TaGe2 (P6222), +3% uniaxial strain along [0001]
functional: optB88-vdW
computed band-gap energy: 0.00 eV
measured: unstrained TaGe2 (C40, P6222): band gap = 0 eV (a metal, no gap)

ordered CaMg1.75Zn0.25 (Amm2, orthorhombic), (001)-plane biaxial strain: +2%, cell clamped out of plane
functional: DFT (LDA)
computed band-gap energy: 0.00 eV

ScBiO3 (Pnma, orthorhombic), +3% [100] uniaxial strain
functional: DFT-HSE06
computed band-gap energy: 3.92 eV

wurtzite Si0.5Ge0.5
functional: DFT-HSE06
computed band-gap energy: 1.07 eV
measured: Si0.5Ge0.5 (alloy, amorphous): optical gap = 1.43 eV (film, hydrogenated a-Si,Ge:H, about 50 at.% Ge, magnetron sputtered, Tauc plot)

HfSiO4 (F-43m), -1.6% biaxial strain in the (001) plane
functional: DFT-PBEsol
computed band-gap energy: 5.22 eV
measured: unstrained HfSiO4 (amorphous): band gap = 6.0 eV

AgLaOS (P3m1, trigonal)
functional: DFT-HSE06
computed band-gap energy: 0.81 eV

Sc2Ti2O7 (C2/m), -0.75% uniaxial strain along [100]
functional: DFT-r2SCAN
computed band-gap energy: 4.09 eV

Föppl-structure LiO, (0001)-plane biaxial strain: +1.5%, cell clamped out of plane
functional: GW (G₀W₀@PBE)
computed band-gap energy: 5.33 eV
measured: unstrained LiO (P63/mmc): optical gap = 3.0 eV (powder, 295 K, UV/Vis diffuse reflectance)

Y4MgZnSe8 (F-43m), at 1 GPa
functional: PBE0@PBE
computed band-gap energy: 2.24 eV

TaC (Fm-3m, cubic), cell parameters taken from PaC
functional: DFT-PBEsol
computed band-gap energy: 0.00 eV

Na2GeO3 (Cmc21), at 10 GPa
functional: HSE06@PBE
computed band-gap energy: 5.39 eV

ordered Sc0.75Al0.25N (P4/mmm, tetragonal), uniaxial strain ∥ [110]: +2.4%, transverse dimensions constant
functional: DFT-PBE
remark: doubtful: the gap is so narrow that the bands may be crossed or inverted
computed band-gap energy: 0.11 eV